Calculated properties

Compound; Space group; System; Functional; Remark; Total magnetic moment per atom [μB per atom]; experiment
CsNiAsO₄; #33; -; PBE+U; -; 0.29; -
VCr₂AlO₆; #146; -1% biaxial strain parallel to (0001); r2SCAN+rVV10; not the ground state; 0.80; -
Tl2MnCoBr6; P-3m1; +2.25% biaxial strain in the (0001) plane; PBEsol; -; 0.80; -
Co₂NF; #160; -; r²SCAN; -; 0.64; -
MnCoC₂O₆; #148; -; optB88-vdW+U; -; 0.20; -
Fe₃CoNi₈; #10; +2.25% [001] uniaxial strain, lateral dimensions fixed; r²SCAN; -; 1.41; -
LaFeAl2O6; I-42m; -; SCAN; not the ground state; 0.50; -
LiNiGe; Pnma; -; PBE; -; 0.00; -
VMoTe₄; #187; lattice parameters set to WMoTe₄ values; r2SCAN+rVV10; -; 0.17; -
Rb2MgNiF6; R-3m; -; PBE+U; -; 0.20; -
CdMnSb₂; #129; -; AM05; -; 0.00; -
EuOs2Si2; Fddd; -; PBE+U; -; 1.40; -
TaV₂MoSe₆; #146; -; PBE; doubtful: the smearing may have much effect on the result; 0.28; -
Co₄Ag₃Al₇; #156; -; PBEsol; -; 0.22; -
Li₈VO₆; #148; -; PBE; -; 0.07; -
Mn2AlO4; Imma; +1.5% biaxial strain in the (001) plane; PBE; -; 0.00; -
VReS₃Se; #156; -; r2SCAN+rVV10; -; 0.20; -
MnFe₂Co₃; #47; -; PBEsol; doubtful; 0.77; -
EuTiO₃; #221; +2.4% biaxial strain in (110), no Poisson relaxation; PBEsol; -; 1.37; unstrained EuTiO3 (perovskite, slightly tetragonal at low temperature, I4/mcm): saturation moment per atom 1.346 μB (powder, SQUID magnetometry)
Cd₂MnO₄; #69; -; r²SCAN; -; 0.00; -
NaFeMnO4; Imma; +1.5% uniaxial strain along [001], other dimensions held; PBEsol; -; 0.27; -
AuInMn3O8; Cm; -; PBE; -; 0.69; -
cubic Laves phase ZrFe₂; -; -; RPBE; -; 1.07; saturation moment per atom 1.03 μB (MgCu2 type)
ThCr2Si2-type SrCo₂P₂; -; -; TPSS; -; 0.16; -